HSE06 predicts that SrCuSeF (P4/nmm) (on the lattice of SrCuSF) has a theoretical smallest direct gap of 2.919 eV. In the lab, SrCuSeF (P4/nmm) shows a band gap of 2.8 eV (film, UV-vis-NIR optical transmission). PET-OMat-S (machine-learned potential) predicts that Cd2Hg3S3Se2 (Imm2) (+2.4% biaxial strain in the (001) plane, other dimensions held) (remark: without LO-TO splitting) has a highest zone-center phonon of 227 cm⁻¹. SevenNet-l3i5 (machine-learned potential) predicts that TaTiZn4 (Pmmm) has a volume of 15.5 Å³ per atom. PET-MAD-S 1.6 (machine-learned potential) gives NaTaN2 (I-42d) a lowest optical phonon at the zone centre (negative if imaginary) of 132.1 cm⁻¹. r²SCAN gives PbFBr (P4/nmm) a volume of 22.5 Å³ per atom. In experiments on it, the volume is 22.10 Å³/atom (diffraction). HSE06 gives Ba3NiO4 (I4/mmm) a volume of 17.2 Å³ per atom. PBEsol gives Ba2InO3F (P4/nmm) (-1% biaxial strain in the (001) plane) a static dielectric constant of 23.2. PBEsol predicts that CaAuN (P42/mmc) (remark: without LO-TO splitting) has a highest zone-center phonon of 785 cm⁻¹. r²SCAN predicts that CaSnO2S (P4mm) (remark: doubtful) has a hole mass (harmonic mean over directions) of 1.172 m_e. HSE06 predicts that germanium disulfide-II has a theoretical smallest direct gap of 3.850 eV. rSCAN predicts that RuZn6 (Fm-3m) has a density of states within about 0.2 eV of the Fermi level of 0.383 states/eV per atom. HSE06 gives BeZn4S5 (I-4m2) (remark: without LO-TO splitting) a highest zone-center phonon of 567 cm⁻¹. PBEsol predicts that Zr2VMo3N6 (P312) (remark: without LO-TO splitting) has a highest zone-center phonon of 635 cm⁻¹. rev-vdW-DF2 gives CdO (P3221) (on the lattice of HgO) a density of states within about 0.4 eV of the Fermi level of 0.223 states/eV per atom. HISS gives Ti3Pd5 (P4/mmm) a density of states within about 0.2 eV of the Fermi level of 0.382 states/eV per atom. AM05 predicts that MoW2N3 (R32) has a theoretical band gap of 0.00 eV. SOGGA gives Sr3VPO8 (R3m) (at 10 GPa) a volume of 12.1 Å³ per atom. PBEsol predicts that P4Te3 (R-3m) has a density of 5.584 g/cm³, a mean distance to the nearest neighbour of 2.652 Å, a lattice constant a of 3.808 Å, a lattice constant c of 35.99 Å and a mean distance from the P site to its first shell of neighbours of 2.665 Å. HSE06 predicts that Ir2Al3 (P-3m1) has a density of states within about 0.2 eV of the Fermi level of 0.429 states/eV per atom. r²SCAN gives ordered Pt3Si0.5Ge0.5 (I-42m) a volume of 15.0 Å³ per atom. r²SCAN predicts that In3GaS4Te2 (Cm) has a volume of 29.7 Å³ per atom. PBEsol predicts that WZr2TiN4 (Pmm2) has a lowest optical phonon at the zone centre (negative if imaginary) of 144.5 cm⁻¹, an electron-phonon coupling constant λ of 0.470 and an electrons' mean free path at 300 K of 4.448 nm. r²SCAN predicts that silicon-III (at 3 GPa) has a lattice constant a of 6.577 Å, a density of 2.623 g/cm³, a mean distance to the nearest neighbour of 2.309 Å, a shortest distance from Si to its first shell of neighbours of 2.309 Å, a longest distance from Si to its first shell of neighbours of 2.366 Å and a change in volume of -2.979 %. As measured, Si (Si-III (BC8), Ia-3) has a = 6.636 Å (metastable, recovered to ambient pressure). As measured, Si (Si-III (gamma), cubic, Ia-3) has a density of 2.559 g/cm³ (metastable, after pressure release). PBEsol gives Mg3HgS3Te (Pmm2) a volume of 25.4 Å³ per atom. optB88-vdW gives WMoSiGe3 (Cm) (-0.5% uniaxial strain along [100]) a theoretical band gap of 0.00 eV. r²SCAN predicts that HfPbGe2O8 (C2/m) has a formation energy of -1.99 eV per atom. MACE-MPA-0 (machine-learned potential) predicts that YAgOTe (R-3m) (remark: without LO-TO splitting) has a highest zone-center phonon of 428 cm⁻¹. rigid-ion Morse (force field) gives SrCa3SiGeO8 (C2) a volume of 14.4 Å³ per atom. rev-vdW-DF2 predicts that Al2Cu (C2/c) has a density of states within about 0.2 eV of the Fermi level of 0.331 states/eV per atom. PBEsol gives CuAgAl2O4 (P-3m1) (2 + 2 superlattice) a volume of 10.4 Å³ per atom. r2SCAN-L predicts that VMo2B2 (P4/mbm) has a volume of 10.9 Å³ per atom. r²SCAN predicts that Ge5SSeTe3 (Cm) (-1% biaxial strain in the (001) plane) has a volume of 25.6 Å³ per atom.